DFT results

Crystal	Space group	Case	Functional	Remark	Result	measured
MgErCu2	Fm-3m, #225	-	PET-OMat-S (machine-learned potential)	not the ground state	lowest optical phonon at the zone centre (negative if imaginary) 79.08 cm⁻¹	-
MgAu2Ga	Fm-3m	+2.4% biaxial strain in the (001) plane	mBEEF	doubtful	mean Fermi velocity 11.98 10⁵ m/s	-
B11 TiAu	P4/nmm	-3% biaxial strain in the (110) plane	r²SCAN	-	strain normal to the (110) plane 1.982 %	-
HfSn4S7Se3	P3m1, #156	-	HSE	-	theoretical smallest direct gap 2.028 eV	-
Pb2Y2ZnW2O12	R-3, #148	biaxially strained by +0.5% in the (0001) plane	r²SCAN	-	electron effective mass 1.84 m_e	-
CO2	P4_2/mnm, #136	-	TPSS	doubtful	hole mass (harmonic mean over directions) 3.153 m_e	-
Zr3S4Te2	P3m1, #156	at 1.5 gigapascals	HSE06+D3(BJ)	-	theoretical band gap 0.00 eV	-
Co2Ag2Sn3	Amm2, #38	-	GGA-PBEsol	-	density of states within about 0.2 eV of the Fermi level 0.874 states/eV per atom; spin polarisation near the Fermi level -49.76 %; largest spin moment on one atom 0.709 μB	-
La2NOCl	P3m1, #156	-	GGA-PBEsol	-	formation energy -2.54 eV/atom	-
Ni5Al6	Immm, #71	-	r²SCAN	-	density of states within about 0.4 eV of the Fermi level 0.391 states/eV per atom	-
ZrTiV2Pd12	I4/mmm	-	r2SCAN-L	doubtful: the average over energy may be far from the value at the Fermi level itself, and can even change the other way	spin polarisation near the Fermi level 64.06 %	-
Pb3S2Te	P-3m1	P-3m1 order with 17% unlike pairs	HSE	-	volume 29.0 Å³/atom	-
AlB2-type TaB2	-	-	GGA-PBEsol	-	density of states within about 0.2 eV of the Fermi level 0.323 states/eV per atom; mean Fermi velocity 8.951 10⁵ m/s; elastic constant C11 623.4 GPa; elastic constant C12 154.5 GPa; elastic constant C33 479.5 GPa; elastic constant C44 233.3 GPa	-
Ge6Se5Te	C2/m, #12	-0.5% axial strain in the [010] direction	r²SCAN	-	volume 23.6 Å³/atom	-
CuPS3	P4_2/mnm, #136	-	HSE	-	theoretical band gap 2.39 eV	band gap = 2.2 eV (298 K, UV-vis diffuse reflectance)
CsReCl6	R-3m, #166	at 2 gigapascals	PBEsol+SOC	-	density of states within about 0.2 eV of the Fermi level 0.546 states/eV per atom; largest spin moment on one atom 1.352 μB; largest orbital moment on one atom, in size 0.225 μB	-
Fe4Ir	I4/m, #87	biaxially strained by -1.2% in the (100) plane	r²SCAN	-	density of states within about 0.2 eV of the Fermi level 0.530 states/eV per atom; spin polarisation near the Fermi level 11.37 %; largest spin moment on one atom 2.775 μB	-
VZrPt2S8	P3m1, #156	-	HSE06+D3(BJ)	-	largest spin moment on one atom 1.251 μB	-
TiMoN	I4_1md, #109	-	GGA-PBEsol	-	density of states within about 0.2 eV of the Fermi level 0.830 states/eV per atom	-
beta-SnSe	Cmcm, #63	biaxially strained by -3% in the (001) plane	HSE	-	theoretical band gap 0.39 eV	unstrained SnSe (orthorhombic layered (GeS type), Pnma): band gap = 0.8 eV (single crystal, 300 K, optical reflectance)
Ca6As3P	Cm, #8	fixed Sr6As3P cell	GGA-PBEsol	-	hole mass (harmonic mean over directions) 0.308 m_e	-
Ni2CuSn	P4/mmm	-	OFR2	-	density of states within about 0.2 eV of the Fermi level 0.526 states/eV per atom; mean Fermi velocity 4.824 10⁵ m/s	-
HfZrGa2	C2	-4.5% biaxial strain in the (100) plane, other dimensions held	r²SCAN	-	mean distance to the nearest neighbour 2.556 Å; shortest distance from Hf to its first shell of neighbours 2.696 Å; longest distance from Hf to its first shell of neighbours 2.948 Å	-
Y2In4O9	Cm, #8	biaxially strained by +1% in the (001) plane	r²SCAN	-	energy relative to the unstrained cell 2.080 meV/atom; mean in-plane stress, positive in tension 2.849 GPa	-
V4AgAuS8	Cm, #8	-	r²SCAN	-	shortest distance from Ag to its first shell of neighbours 2.337 Å; longest distance from Ag to its first shell of neighbours 2.337 Å	-
HNiS2	Pmn2_1, #31	-	r2SCAN+rVV10	-	density of states within about 0.2 eV of the Fermi level 0.218 states/eV per atom	-
Sc4Ni6SnGe3	Pm, #6	at 4.5 gigapascals	GGA-PBEsol	-	density of states within about 0.4 eV of the Fermi level 0.634 states/eV per atom	-
C16H24I4CuN2	C2, #5	-	N12	doubtful: it includes the strain energy of another functional's geometry	formation energy -0.17 eV/atom	-
Cs3In3As2	R-3m, #166	-	GGA-PBEsol	doubtful: the average over energy may be far from the value at the Fermi level itself, and can even change the other way	density of states within about 0.2 eV of the Fermi level 1.122 states/eV per atom	-
LiCuPb2Cl6	R3	-	GGA-PBEsol	-	formation energy -1.14 eV/atom	-
B3 MgS	-	-	PET-OMAD-S (machine-learned potential)	-	volume 22.5 Å³/atom	MgS (Fm-3m): volume = 17.61 Å³/atom (diffraction)
Ba5BiAsO2	Cm, #8	-	SevenNet-0+D3(BJ) (machine-learned potential)	-	formation energy -1.73 eV/atom	-